monoclinic Cu$_{2}$WO$_{5}$ [No. 12] / DFT (r2SCAN) / theoretical band gap 1.1 eV
Ba2TiOF6 [Cc] / DD-r²SCANH with spin-orbit coupling / theoretical band gap 8.3 eV
orthorhombic La$_{3}$IrO$_{7}$ [No. 63] / DFT (r2SCAN) / theoretical band gap 0.3 eV
orthorhombic Ca$_{2}$CeO$_{4}$ [No. 55] / hybrid DFT (HSE06) / theoretical band gap 4.1 eV
rhombohedral Sb$_{2}$Se$_{2}$S [No. 166] / hybrid DFT (HSE06) (remark: without spin-orbit coupling) / theoretical band gap 0.2 eV; vs observed: Sb2Se2S (alloy, Pnma): band gap 1.25 eV (nanostructure, optical absorption)
α-Ti$_{3}$SiC$_{2}$ / DFT (r2SCAN) / theoretical band gap 0.0 eV; vs observed: band gap 0 eV (a metal, no gap)
monoclinic Li$_{4}$Ni$_{3}$Ti$_{5}$O$_{16}$ [No. 4] / r²SCAN+U / theoretical band gap 1.6 eV
monoclinic LiLa$_{3}$Ti$_{2}$O$_{9}$ [No. 14] / r²SCANh / theoretical band gap 4.4 eV
defect chalcopyrite ZnAl$_{2}$Se$_{4}$ / DD-r²SCANH with spin-orbit coupling / theoretical band gap 3.8 eV; vs observed: band gap 3.52 eV (13 K, optical energy gap)
tetragonal ordered Hg$_{0.4}$Cd$_{0.4}$Zn$_{0.2}$Te [No. 119] / hybrid DFT (HSE06) / theoretical band gap 0.9 eV
Tb2SnS5 [Pbam] / hybrid DFT (HSE06) (remark: 4f levels left out) / theoretical band gap 0.9 eV
MgZnS2 [Pna21] / an optimally tuned hybrid with spin-orbit coupling / theoretical band gap 5.0 eV
trigonal BaBi$_{2}$O$_{6}$ [No. 162] / PBE0 / theoretical band gap 3.7 eV; vs observed: optical gap 2.6 eV (diffuse reflectance)
triclinic Sr$_{2}$Nb$_{2}$O$_{7}$ [No. 2] / hybrid DFT (HSE06) / theoretical band gap 5.0 eV; vs observed: Sr2Nb2O7 (phase not stated): band gap 3.9 eV (indirect, with tail to 3.4 eV, photoelectrolysis quantum efficiency)
clinohedrite (CaZnSiO$_{4}$·H$_{2}$O) / hybrid DFT (HSE06) / theoretical band gap 5.6 eV
orthorhombic Cu$_{2}$ZnSnSe$_{2}$S$_{2}$ [No. 31] / DFT (r2SCAN) / theoretical band gap 0.2 eV
rhombohedral PrGeO [No. 166] / hybrid DFT (HSE06) (remark: 4f levels left out) / theoretical band gap 1.2 eV
trigonal Mg$_{3}$MnTe$_{4}$ [No. 164] / hybrid DFT (HSE06) / theoretical band gap 1.5 eV
tetragonal AgCuAl$_{2}$S$_{4}$ [No. 82] / hybrid DFT (HSE06) / theoretical band gap 3.0 eV
Cs3Cd2F7 [I4/mmm] / optB86b-vdW / theoretical band gap 3.7 eV
tetragonal CuMg$_{2}$GaSe$_{4}$ [No. 82] / hybrid DFT (HSE06) / theoretical band gap 2.2 eV
monoclinic MnPt$_{2}$Se$_{6}$ [No. 12] / DFT (r2SCAN) / theoretical band gap 0.5 eV
pyrochlore Y$_{2}$Ti$_{2}$O$_{7}$ / DFT (r2SCAN) / theoretical band gap 3.3 eV
orthorhombic Al$_{2}$TiO$_{5}$ [No. 62] / DD-r²SCANH / theoretical band gap 5.6 eV
orthorhombic Y$_{4}$Ga$_{3}$Ge [No. 25] / DFT (r2SCAN) / theoretical band gap 0.0 eV
tetragonal Ga$_{2}$GeSe [No. 122] / DFT (r2SCAN) / theoretical band gap 0.8 eV
orthorhombic Sc$_{2}$TiO$_{5}$ [No. 36] / DD-r²SCANH / theoretical band gap 5.8 eV
orthorhombic MgPt$_{3}$O$_{6}$ [No. 65] / hybrid DFT (HSE06) / theoretical band gap 1.3 eV
orthorhombic NaErTi$_{2}$O$_{6}$ [No. 26] / hybrid DFT (HSE06) (remark: 4f levels left out) / theoretical band gap 4.5 eV
trigonal PdTe$_{2}$ [No. 164] / hybrid DFT (HSE06) / theoretical band gap 0.0 eV; vs observed: band gap 0 eV (a metal, no gap)
triclinic Ba$_{9}$Nb$_{2}$O(CN$_{2}$)N$_{8}$ [No. 2] / hybrid DFT (HSE06) / theoretical band gap 2.8 eV
A15 Nb$_{3}$Al / DFT (LDA) / theoretical band gap 0.0 eV; vs observed: band gap 0 eV (a metal, no gap)